Computed values

[DFT-PBEsol] Ta2MoWSi2C6 [Cm], +1.2% isotropic strain within the (001) plane: cell volume per atom = 12.4 Å³/atom
[HISS] IrAl8 [I4/mmm]: cell volume per atom = 15.2 Å³/atom
[DFT-r2SCAN] BaCaRu2O6 [Pmn21], at 2.5 GPa: cell volume per atom = 12.0 Å³/atom
[DFT-HSE06] α-tungsten: cell volume per atom = 15.8 Å³/atom [experimental value: volume = 15.85 Å³/atom (298 K, diffraction)]
[DFT-PBEsol] Hf2Mn6B [Fm-3m]: cell volume per atom = 12.5 Å³/atom
[DFT-r2SCAN] In2AlP3 [Imm2]: cell volume per atom = 23.8 Å³/atom
[DFT-r2SCAN] PbZn5S6 [P3m1]: cell volume per atom = 21.5 Å³/atom
[EAM (force field)] TaTiW4 [C2/m], +1.6% strain applied along the [010] axis: cell volume per atom = 16.5 Å³/atom
[LAK] ScAgSe2 [R-3m]: cell volume per atom = 23.4 Å³/atom
[DFT (LDA)] MgLaAgPb2 [I-4m2]: cell volume per atom = 25.4 Å³/atom
[SevenNet-0+D3(BJ) (machine-learned potential)] Sb3S3O2 [I4/mmm], -1.5% isotropic strain within the (001) plane: cell volume per atom = 18.6 Å³/atom
[DFT-r2SCAN] BaCa4Te3Se2 [Cm], +1.2% isotropic strain within the (010) plane: cell volume per atom = 32.6 Å³/atom
[r2SCAN+rVV10] Mo2RhNi [P4/mmm]: cell volume per atom = 13.6 Å³/atom
[DFT-PBEsol] Nb5MoCo4 [P4/mmm], -1% biaxial strain in the (001) plane: cell volume per atom = 14.1 Å³/atom
[PET-MAD-S 1.6+D3(BJ) (machine-learned potential)] CBrN [P4/nmm]: cell volume per atom = 23.0 Å³/atom
[DFT-r2SCAN] CsRhSe2 [R-3m]: cell volume per atom = 25.6 Å³/atom
[PET-MAD-S 1.6+D3(BJ) (machine-learned potential)] C2H4Sb4 [Cc], at 1.5 GPa: cell volume per atom = 16.8 Å³/atom
[DFT-PBEsol] TiIn2AlO6 [R3]: cell volume per atom = 10.8 Å³/atom
[rev-vdW-DF2] TiPt2S3Se3 [P3m1], -1.6% biaxial strain in the (0001) plane: cell volume per atom = 20.2 Å³/atom
[rev-vdW-DF2] AsTe2 [C2/m], -3% strain applied along the [100] axis: cell volume per atom = 30.6 Å³/atom
[DFT-PBEsol] NbMoRu2Co2 [Cm], -1.5% isotropic strain within the (001) plane: cell volume per atom = 12.9 Å³/atom
[DFT-r2SCAN] Ge5SnSe4Te2 [Pmm2]: cell volume per atom = 25.9 Å³/atom
[MACE-MPA-0 (machine-learned potential)] ScZrBi [I4/mmm], -4.5% isotropic strain within the (110) plane: cell volume per atom = 22.9 Å³/atom
[r2SCAN+D3(BJ)] C2H5N3O3 [Cc], at 1 GPa: cell volume per atom = 7.7 Å³/atom [experimental value: C2H5N3O3 (Cc) at ambient pressure: volume = 8.42 Å³/atom (77 K, diffraction)]